C8H9NO6 (P-1): calculated and measured properties

Volume
- calculated, r2SCAN+rVV10: 8.86 Å³/atom
- measured: 9.61 Å³/atom (296 K, diffraction)